Sn4S7Te [R3m], +2% biaxial strain in the (0001) plane; DFT-HSE06; computed smallest direct gap: 1.001 eV
Ca4NSbBr2 [I-4m2], at 1 GPa; optB86b-vdW; computed smallest direct gap: 1.439 eV
full-Heusler Li2NaSb; DFT (LDA); computed smallest direct gap: 1.939 eV
ScGaAlN3 [P3m1]; DFT-PBE; computed smallest direct gap: 2.537 eV
rock-salt RbBr [Fm-3m]; PBE+D3(BJ)+SOC; computed smallest direct gap: 4.024 eV; vs experiment: band gap 7.2 eV (rock salt, mostly low-temperature values)
SnSeO4 [Pnma], on the lattice of SnSO4; DFT-PBEsol; computed smallest direct gap: 2.796 eV
K2SnGeO4 [C2]; DFT-HSE06; computed smallest direct gap: 3.737 eV
AlGa2N3 [P-3m1]; DFT-HSE06; computed smallest direct gap: 3.798 eV; vs experiment: AlGa2N3 (alloy, P63mc): band gap 4.09 eV (film, photoluminescence peak)
Ga4PAs3 [Cm]; DFT-HSE06; computed smallest direct gap: 1.575 eV; vs experiment: Ga4PAs3 (alloy, F-43m): band gap 1.72 eV (film, photoluminescence)
InGaAsP [Pmm2]; DFT-HSE06; computed smallest direct gap: 0.645 eV
HfTi3O8 [C2/m], +1.2% biaxial strain in the (001) plane; DFT-PBEsol; computed smallest direct gap: 1.842 eV
alpha-GeTe; DFT-PBEsol; computed smallest direct gap: 0.465 eV
orthorhombic GeS [Pnma]; DFT-PBE; computed smallest direct gap: 1.143 eV; vs experiment: smallest direct gap 1.59 eV (single crystal, 295 K, photoreflectance)
SnPbCd2Zn4Te8 [Pm], +2.4% biaxial strain in the (010) plane, other dimensions held; DFT-PBE; computed smallest direct gap: 1.336 eV
HgZnSiTe4 [I-4]; DFT-HSE06; computed smallest direct gap: 1.770 eV
AuAlS3 [Cc]; HSE06@PBE; computed smallest direct gap: 1.319 eV
AgAu3O2 [R-3m]; HSE06+D3(BJ); computed smallest direct gap: 2.104 eV
Pb2HfSnO6 [P4/mmm], at 16 GPa; DFT (LDA); computed smallest direct gap: 2.470 eV
BiSb3S6, sheet, +1.6% biaxial strain in its plane; DFT-HSE06; computed smallest direct gap: 1.534 eV
4H-GeC, +2% biaxial strain in the (0001) plane, other dimensions held; LDA+SOC; computed smallest direct gap: 2.552 eV
MgZnSi2N4 [Pc], at 10 GPa; r2SCAN+rVV10; computed smallest direct gap: 4.979 eV
α-cristobalite SiO2 [P43212]; PBE0@PBE; computed smallest direct gap: 8.174 eV; vs experiment: SiO2 (P42/mnm): optical gap 8.75 eV (single crystal, 290 K, optical absorption threshold)
Y2AlBN4 [Cm], at 10 GPa; PBE0@PBE; computed smallest direct gap: 4.138 eV
K2NiF4-type Ba2SnO4, -2.4% biaxial strain in the (001) plane; GLLB-SC; computed smallest direct gap: 5.384 eV
BaMgSe2 [R-3m]; GW (G₀W₀@PBEsol); computed smallest direct gap: 2.943 eV
CaScNH2 [P-6m2]; PBE0; computed smallest direct gap: 2.437 eV
PdZnP4 [Pc], -2% uniaxial strain along [001]; HSE06@PBE; computed smallest direct gap: 1.378 eV
InAl2As2Sb [Imm2]; DFT-HSE06; computed smallest direct gap: 1.081 eV
cubic PbTiO3, started as Pmmm; DFT-PBEsol; computed smallest direct gap: 1.560 eV
Li5TaO5 [C2/m], -0.8% uniaxial strain along [100]; optB88-vdW; computed smallest direct gap: 3.805 eV
GeSiO4 [Cc]; revPBE; computed smallest direct gap: 4.078 eV
Mg4CdHgAs4 [Pm]; HSE06@PBE; computed smallest direct gap: 0.648 eV